Simulation summary

HSE run on YFeIn (No. 12), at 2 GPa (remark: doubtful: it relaxed to a cell whose proportions differ from the given one's by over 8%) finished: calculated VBM–CBM gap = 0.00 eV
HSE06@PBE run on CdZn3S3Se (No. 156) finished: calculated VBM–CBM gap = 1.72 eV
DD-r²SCANH run on LiBSe2 (I-42d) finished: calculated VBM–CBM gap = 3.30 eV
HSE run on TiPtS2Se2 (P-3m1) finished: calculated VBM–CBM gap = 0.36 eV
DD-r²SCANH run on xenon (No. 69) finished: calculated VBM–CBM gap = 10.16 eV [expt.: Xe (Fm-3m): optical gap 8.36 eV (n=1 exciton in VUV absorption)]
HSE run on Ca2TeSe2 (No. 139), in the unit cell of Ba2TeSe2 finished: calculated VBM–CBM gap = 1.14 eV
HISS run on Mg4PdHg2 (No. 166), in the unit cell of Mg4PdZn2 finished: calculated VBM–CBM gap = 0.00 eV
r²SCAN run on RuTe5 (No. 65) finished: calculated VBM–CBM gap = 0.00 eV
HSE run on Hf4ZrTiN4O6 (No. 8), at 4 GPa finished: calculated VBM–CBM gap = 3.46 eV
HSE run on N-niobia (No. 12), under biaxial strain of -1% in the (001) plane finished: calculated VBM–CBM gap = 3.27 eV [expt.: unstrained Nb2O5 (orthorhombic, Pbam): band gap 3.5 eV]
LDA run on In3GaP3As (P3m1) (remark: doubtful: the gap is so narrow that the bands may be crossed or inverted) finished: calculated VBM–CBM gap = 0.05 eV
LDA run on PdPtNi6 (P-6m2), no spin finished: calculated VBM–CBM gap = 0.00 eV
HISS run on ordered Mg0.25Zn0.75S (No. 215) finished: calculated VBM–CBM gap = 4.13 eV [expt.: Mg0.25Zn0.75S (alloy, P63mc): band gap 3.95 eV (film, 300 K, optical transmission)]
HSE run on calcium orthostannate (No. 55), (100)-plane biaxial strain: +3%, cell clamped out of plane finished: calculated VBM–CBM gap = 4.19 eV [expt.: unstrained Ca2SnO4 (Pbam): band gap 5.05 eV]
r²SCAN run on CoNiB2 (No. 26) finished: calculated VBM–CBM gap = 0.00 eV
DSH run on Pb2CdS3 (No. 139), (110)-plane biaxial strain: +1.5%, cell clamped out of plane finished: calculated VBM–CBM gap = 1.06 eV